Simulation summary

| Compound | Symmetry | System | experiment | Method | Remark | Result |
|---|---|---|---|---|---|---|
| Mg6PtAg | I4/mmm | - | - | PET-OMat-S (machine-learned potential) | - | volume 20 Å³ per atom |
| Ba2CaCdSe4 | P2/m, #10 | - | - | DFT-PBEsol | - | transverse speed of sound in a polycrystal 1.986 km/s; elastic Debye temperature 215.1 K |
| TaPt | P4/mmm | - | - | WC | without LO-TO splitting | highest zone-center phonon frequency 163 cm⁻¹ |
| Pd10TaZr | C2/m, #12 | - | - | DFT (r2SCAN) | - | theoretical band gap 0.0 eV |
| Ni2Sc2Si | Immm, #71 | -1.5% biaxial strain parallel to (001) | - | DFT-PBEsol | - | lowest optical phonon at the zone centre (negative if imaginary) 161.5 cm⁻¹ |
| Co2CuTi2 | Immm, #71 | - | - | DFT (r2SCAN) | - | volume 13 Å³ per atom |
| Al2InN3 | P3m1, #156 | +1.5% biaxial strain parallel to (10-10) | - | DFT-PBEsol | doubtful | static dielectric constant 11 |
| AgTi3 | Pm-3n, #223 | -3% biaxial strain parallel to (001) | unstrained AgTi3 (P4/mmm): volume = 17.31 Å³/atom (diffraction) | DFT-PBEsol | - | volume 16 Å³ per atom |